rigid-ion Morse (force field) run on ferroelectric orthorhombic ZrO₂ finished: volume = 11.4 Å³/atom [observed: volume 11.28 Å³/atom (diffraction)]
GGA-PBEsol run on Ca₂Ni₅Zn₅ (#164) finished: volume = 14.7 Å³/atom
MACE-MPA-0+D3(BJ) (machine-learned potential) run on ordered AlSb₀.₂₅As₀.₇₅ (#215) finished: volume = 24.0 Å³/atom
MACE-MPA-0 (machine-learned potential) run on Ce2NiSi3 (P-6m2) finished: volume = 19.4 Å³/atom
GGA-PBE run on GaB₅As₆ (#8) finished: volume = 15.3 Å³/atom
SevenNet-0 (machine-learned potential) run on BaPd₂BiAs (#99) (remark: doubtful: it relaxed to a cell whose proportions differ from the given one's by over 8%) finished: volume = 26.2 Å³/atom
GGA-PBEsol run on SnSi3 (P2/m) finished: volume = 23.1 Å³/atom
MACE-MPA-0+D3(BJ) (machine-learned potential) run on Na2BiNbO6 (Fm-3m) finished: volume = 13.6 Å³/atom
PET-OMat-S (machine-learned potential) run on ordered Mg₀.₅Zn₀.₅O (#160) finished: volume = 12.3 Å³/atom
r²SCAN run on HfTi₃Si₃Ge (#6) finished: volume = 15.6 Å³/atom
SevenNet-l3i5 (machine-learned potential) run on Fe₇NiB₄ (#38) finished: volume = 9.0 Å³/atom
SevenNet-0 (machine-learned potential) run on TaWO4 (I41md) (remark: doubtful: it relaxed to a cell whose proportions differ from the given one's by over 8%) finished: volume = 12.6 Å³/atom
r²SCAN run on Zn₄Sn₂SiGeN₈ (#1) finished: volume = 12.1 Å³/atom
GGA-PBE run on ordered PdSe₀.₂₅S₁.₇₅ (#146) finished: volume = 18.0 Å³/atom
GGA-PBE run on NiZnInSb (#156) finished: volume = 19.8 Å³/atom
PET-OMat-S (machine-learned potential) run on chalcopyrite ZnGeAs₂ finished: volume = 23.6 Å³/atom [observed: volume 22.40 Å³/atom (diffraction)]
GGA-PBEsol run on LaFeSi (#129) finished: volume = 19.2 Å³/atom
optB86b-vdW run on LaCu₄Ni (#65) finished: volume = 15.2 Å³/atom
PET-OMat-S (machine-learned potential) run on Ga2AsBi (P3m1) finished: volume = 28.7 Å³/atom
GGA-PBE run on GeCSi₁₀ (#8) finished: volume = 18.7 Å³/atom
GGA-PBEsol run on PdPtGe₂ (#31) finished: volume = 16.0 Å³/atom
DFT-LDA run on corundum-type In₂O₃ (#167) finished: volume = 12.6 Å³/atom [observed: volume 12.61 Å³/atom (diffraction)]
AM05 run on NbW (#221) finished: volume = 16.4 Å³/atom
GGA-PBE run on ordered Sn₀.₅Ge₀.₅Se (#6) finished: volume = 26.5 Å³/atom
r²SCAN run on TiPtSi (#216) finished: volume = 16.8 Å³/atom
GGA-PBE run on CsCl-type KBr finished: volume = 33.0 Å³/atom [observed: KBr (Fm-3m): volume 35.69 Å³/atom (diffraction)]
r²SCAN run on CaCdSn₂O₆ (#146) finished: volume = 13.3 Å³/atom
GGA-PBE run on ordered Si₀.₈₇₅Ge₀.₁₂₅ (#146) finished: volume = 18.7 Å³/atom
PET-OMat-S (machine-learned potential) run on ordered Hf₀.₅Ti₀.₅N (#10) finished: volume = 10.7 Å³/atom
rVV10 run on ordered GeS₀.₂₅Se₀.₇₅ (#6) finished: volume = 24.4 Å³/atom
PET-OMAD-S (machine-learned potential) run on CuGaSeTe (#9) finished: volume = 24.1 Å³/atom
SevenNet-l3i5 (machine-learned potential) run on NbSiC₂ (#186) finished: volume = 12.4 Å³/atom